How well do first-principles methods describe γ-Ag10Te4Br3?

Volume. Calculations give 24.85 Å³/atom with r2SCAN. Experiment gives 24.45 Å³/atom (293 K, diffraction).